Calculated properties

MS2 gives wurtzite-stannite copper cadmium germanium sulfide a ΔH_f of -0.38 eV/atom.
PBE0 predicts that monoclinic germanium phosphide (remark: it relaxed far from the starting structure) has a unit-cell parameter a of 17.288 Å, a b-axis length of 3.622 Å, a lattice parameter c of 10.068 Å and a unit-cell angle β of 111.26 °. When GeP (C2/m) is measured, a = 15.14, b = 3.638, c = 9.19 Å (on the paper's own axes).
r²SCANh predicts that α-Fe2O3 in R-3c has a unit-cell parameter a of 5.014 Å and a lattice parameter c of 13.732 Å. Experimentally, it has a = 5.035 Å (hematite).
B3LYP predicts that L12 LuPt3 in Pm-3m has a ΔH_f of -1.21 eV/atom.